Computed values

Compound & Space group & Case & Functional & Remark & Result & experimental value \\
\hline
YSc$_4$N$_5$ (yttrium scandium nitride) & No. 87 & - & DFT (r2SCAN) & - & Debye temperature from elastic wave velocities 823.7 K & - \\
Sr$_2$LuCr$_3$O$_8$ (strontium lutetium chromium oxide) & No. 123 & - & PBE+U & - & maximum site-projected spin moment 2.840 μ_B & - \\
fluorite-type CoSi$_2$ & - & - & optB86b-vdW & - & V/N 12.7 Å^3/atom & volume 12.87 Å³/atom (diffraction) \\
TiSnS$_4$ (titanium tin sulfide) & No. 74 & uniaxial [001] strain of +1% & DFT-PBE & - & E$_{strain}$ 0.250 meV atom⁻¹; applied uniaxial stress (σ > 0 for tension) 0.432 GPa & - \\
rock-salt OZn & - & -1% (111) biaxial strain & DFT-PBE & - & E$_{strain}$ 2.039 meV atom⁻¹; avg. in-plane stress (+ = tension) -3.037 GPa & - \\
CdZnSe$_2$ (cadmium zinc selenide) & No. 156 & - & DFT-PBEsol & - & computed minimum direct energy gap 0.643 eV & CdZnSe2 (alloy, F-43m): band gap 2.1 eV (experimental value quoted from Adachi's 2009 compilation) \\
Sc$_2$AlP$_3$ (scandium aluminum phosphide) & No. 187 & - & DFT (r2SCAN) & doubtful: it includes the strain energy of another functional's geometry & formation enthalpy -1.09 eV/atom & - \\
WMoP2As2 & Cm & - & DFT (r2SCAN) & - & length of lattice vector a 11.47 Å; lattice constant b 3.230 Å; cell length c 5.163 Å; density 8.538 g/cm3; mean NN distance 2.354 Å; lattice angle β of the conventional cell 90.59 ° & - \\
SrMgBr$_4$ (strontium magnesium bromide) & No. 123 & - & PET-MAD-S 1.6 (machine-learned potential) & - & lowest zone-center optical phonon frequency (negative if imaginary) -87.13 cm-1 & - \\
TaNbS5 & Pm & - & WC & doubtful: it includes the strain energy of another functional's geometry & formation enthalpy -0.66 eV/atom & - \\
ZnHfO$_3$ (zinc hafnium oxide) & No. 161 & - & DFT-PBE & doubtful & direction-averaged hole mass m$_h$ (harmonic mean) 2.381 mₑ & - \\
WMoO$_6$ (tungsten molybdenum oxide) & No. 99 & -0.5% (001) biaxial strain & DFT-PBE & - & lattice strain perpendicular to the (001) planes 0.675 % & - \\
WHfCN & P4/mmm & - & optB88-vdW & - & computed band-gap energy 0.00 eV & - \\
CGe$_2$O$_6$ & No. 21 & - & DFT-PBEsol & - & length of lattice vector a 5.036 Å; lattice constant b 8.509 Å; cell length c 5.497 Å; density 3.571 g/cm3; mean NN distance 1.541 Å & - \\
ScInN2 & C2/m & -0.5% biaxial strain in the (001) plane & DFT (LDA) & - & V/N 11.6 Å^3/atom & - \\
YPdGe & F-43m & - & PET-MAD-S 1.6 (machine-learned potential) & - & V/N 21.8 Å^3/atom & - \\
CdHgSTe & No. 156 & (0001) plane strained biaxially by +1.6%, remaining dimensions unchanged & DFT-PBEsol & - & mean NN distance 2.629 Å; min. Cd–1NN distance 2.533 Å; distance from Cd to its farthest first-shell neighbor 2.787 Å & - \\
Re & No. 194 & uniaxial [0001] strain of +3% & EAM (force field) & without LO-TO splitting & highest Γ-point phonon frequency 232 cm-1 & - \\
La$_3$N$_3$O$_4$Ta$_2$ & No. 119 & - & DFT (r2SCAN) & - & V/N 14.1 Å^3/atom & - \\
Cd$_2$S$_2$SeZn & No. 156 & uniaxial [11$\bar{2}$0] strain of +1.2% & HSE06@PBE & - & computed minimum direct energy gap 1.881 eV & - \\
S$_3$SeW$_2$ & No. 25 & uniaxial [001] strain of +2% & GFN1-xTB (tight binding) & - & computed band-gap energy 1.39 eV & - \\
Al$_3$NiN (aluminum nickel nitride) & No. 221 & - & SevenNet-l3i5 (machine-learned potential) & - & VRH shear modulus G 63.68 GPa; E$_{Hill}$ 175.2 GPa; elastic modulus C$_{11}$ 349.4 GPa; elastic modulus C$_{12}$ 178.0 GPa; elastic modulus C$_{44}$ 52.11 GPa; Poisson's ratio (Voigt–Reuss–Hill average) 0.376 & - \\
CoPdB & Fmmm & - & DFT-PBE & - & net spin moment 0.31 μB/atom & - \\
Ge$_2$SeTe & No. 166 & - & HSE06@PBE & - & computed band-gap energy 0.62 eV & - \\
C$_2$GePb & No. 115 & uniaxial [110] strain of -2% & PBE+D3 & - & computed minimum direct energy gap 1.098 eV & - \\
Li$_2$FeCr$_3$O$_8$ (lithium iron chromium oxide) & No. 9 & - & PBE+U & - & length of lattice vector a 5.869 Å; lattice constant b 10.16 Å; cell length c 9.534 Å; lattice angle β of the conventional cell 90.70 ° & - \\
cubic N$_4$Si$_3$ & - & -0.75% (001) biaxial strain & r2SCAN+D3(BJ) & - & V/N 8.1 Å^3/atom & unstrained N4Si3 (P63/m): volume 10.42 Å³/atom (diffraction) \\
cubic SrHfO3 & Pm-3m & - & HSE06@PBE & - & computed band-gap energy 5.58 eV & band gap 6.1 eV (cubic perovskite) \\
CaCdCl$_4$ (calcium cadmium chloride) & - & free-standing 2D crystal & DFT-PBEsol & - & E$_{vac}$ − E$_{VBM}$ 8.00 eV & - \\
Ag$_2$CrNiO$_4$ (silver chromium nickel oxide) & No. 15 & - & PBE+U & - & net spin moment 0.50 μB/atom & - \\
AlB$_2$GaP$_4$ & No. 111 & - & WC & - & formation enthalpy -0.23 eV/atom & - \\
SSbTh & No. 129 & - & SevenNet-0 (machine-learned potential) & - & formation enthalpy -1.39 eV/atom & - \\